Calculated properties

cubic tantalum metal [No. 229], (001) plane strained biaxially by +1% by CHGNet 0.3.0 (machine-learned potential) => V/N 18.4 Å3/atom; vs experiment: unstrained Ta (Im-3m): volume 18.01 Å³/atom (diffraction)
tetragonal Cl2Cu3O4Sr2 [No. 139] by MACE-MPA-0 (machine-learned potential) => V/N 18.0 Å3/atom; vs experiment: volume 17.07 Å³/atom (diffraction)
AgCuCoSn [Pmm2] by PBEsol => V/N 14.6 Å3/atom
BaSrPb2O6 [Pmma], Pmma order with 33% unlike pairs by PBEsol => V/N 15.2 Å3/atom
monoclinic ordered InP0.25As0.75 [No. 8] by r2SCAN => V/N 27.6 Å3/atom
hexagonal InNi2, at 2 gigapascals by PBE => V/N 14.0 Å3/atom; vs experiment: InNi2 (P63/mmc) at ambient pressure: volume 13.56 Å³/atom (diffraction)
ReMoO6 [Imma], at 4.5 GPa by r2SCAN => V/N 13.3 Å3/atom
rhombohedral ordered In0.2Ga0.8As [No. 160] by PBE => V/N 24.9 Å3/atom